La2ThGeNb2O12 (C2/c) (temperature: 600) was studied in DFT-r2SCAN, where its lattice thermal conductivity along [001] at 600 K obtained by solving the BTE with r2SCAN force constants equals 1.42 W/(m·K).

cubic Cu3WO6 (Pa-3) was studied in r²SCAN+U, where its ΔEf equals -1.35 eV atom⁻¹.

Within DFT-r2SCAN, the (13-3) surface of Nd3MoCr2B12 (C2/m) is found to have a work function φ of 3.67 eV.

A (01-11)-oriented surface of trigonal V2Mo (P-3m1) was studied in DFT-r2SCAN, where its surface formation energy equals 2.83 J/m2.

hexagonal NaReN2 (P63/mmc) (temperature: 300) was studied in Boltzmann equation in r²SCAN, where its average κL at 300 K (BTE, r2SCAN) equals 69.90 W/(m·K), its lattice thermal conductivity along the least conductive direction at 300 K (r2SCAN) equals 8.95 W/(m·K), its κph anisotropy (most conductive over least conductive direction) at T = 300 K in r2SCAN equals 11.2, its mean fractional phonon linewidth ⟨Γ/ω⟩ at T = 300 K from r²SCAN equals 0.5 % and its fraction of the phonon thermal conductivity carried by interband tunneling at 300 K (r2SCAN BTE) equals 0.10 %.

When InP (F-43m) is measured, the surface energy is 0.86 J/m² ((110) face, fracture surface energy). A (100)-oriented surface of indium monophosphide was studied in DFT-r2SCAN, where its surface formation energy equals 0.96 J/m2.

rhombohedral ordered Mg0.4Zn0.6TiO3 (R-3) was studied in r²SCAN+U, where its ΔEf equals -2.90 eV atom⁻¹.

Within r²SCAN+U, cubic nickelous nitrate (Pa-3) (temperature: 300) is found to have a four-phonon contribution to the total scattering rate of heat-carrying phonons at 300 K (BTE, r2SCAN+U) of 38.0 % and a phonon mean free path at 50% cumulative lattice thermal conductivity at 300 K (BTE, r2SCAN+U) of 8.6 nm.

Within r²SCAN+U, a (001)-oriented surface of orthorhombic MnTi2O5 (Cmcm) is found to have a surface formation energy of 0.90 J/m2.

tetragonal TiWN2 (P4/mmm) was studied in DFT-r2SCAN, where its B0 equals 342 GPa.

tetragonal CuTeCl5 (P4/n) was studied in r²SCAN+U+rVV10, where its ΔEf equals -0.68 eV atom⁻¹.

rhombohedral Sc3InS6 (R3) was studied in DFT-r2SCAN, where its atomic volume equals 21.5 Å3/atom.

orthorhombic TiGe2O6 (Cmmm) was studied in DFT-r2SCAN, where its ΔEf equals -2.31 eV atom⁻¹.

Within DFT-HSE06, triclinic Bi2SiTeO8 (P-1) is found to have a theoretical smallest direct gap of 4.16 eV.

Within r²SCAN+rVV10, orthorhombic LiGeB6 (Cmce) is found to have a theoretical band gap of 2.11 eV.

tetragonal Li2Ti2NiPdIn2 (P-4m2) (temperature: 300) was studied in Boltzmann equation in PET-MAD, on a structure that the potential relaxed and DFT didn't, where its relative weight of the Wigner coherence term in κ_lat at 300 K (BTE with an ML interatomic potential) equals 3.78 %, its relative weight of the four-phonon channel in the scattering of phonons that carry heat, from MLIP-based Boltzmann transport at 300 K equals 9.0 %, its phonon MFP at 50% of cumulative κL at 300 K from the Boltzmann transport equation with an MLIP equals 26.9 nm, its a-axis lattice thermal conductivity at 300 K (BTE, machine-learned potential) equals 3.97 W/(m·K), its lattice thermal conductivity along the b axis at 300 K from the Boltzmann transport equation with a machine-learning potential equals 3.97 W/(m·K) and its MLIP-based BTE lattice thermal conductivity along c at 300 K equals 3.66 W/(m·K).

cubic HfPt2 (Fm-3m) was studied in DFT-r2SCAN, where its ρ equals 15.79 g/cm3, its decomposition energy (negative if stable) equals 373 meV per atom, its atomisation energy per atom equals 6.71 eV atom⁻¹ and its density of states at the Fermi level equals 0.45 per eV per atom.

Within DFT-r2SCAN, SiB4As3 (P-43m) is found to have an atomic volume of 13.5 Å3/atom.

Within r²SCAN+rVV10, the (001) surface of Ca3Rh (C2/m) is found to have a work function φ of 2.75 eV.

Within DFT-r2SCAN, trigonal BaCa2O3 (P-3m1) is found to have a ΔEf of -2.98 eV atom⁻¹.

Measurements on MgTi2O5 (Cmcm) find a refractive index of 2.23 (at 589 nm, greatest principal value). orthorhombic magnesium dititanate (Cmc21) was studied in r²SCAN, of the electrons alone, at long wavelengths, where its Δn equals 0.124 and its refractive index equals 2.212.

Within DFT-r2SCAN, orthorhombic ScSbO4 (Cmmm) is found to have a B0 of 193 GPa.

In the lab, Cd0.2Zn0.8S (alloy, F-43m) shows a band gap of 3.25 eV (film, 190 nm, optical absorption). Within DFT-HSE06, rhombohedral ordered Cd0.2Zn0.8S (R3m) is found to have a theoretical smallest direct gap of 2.72 eV.

rhombohedral Zn3MoO6 (R3) was studied in TASK, where its theoretical band gap equals 2.36 eV.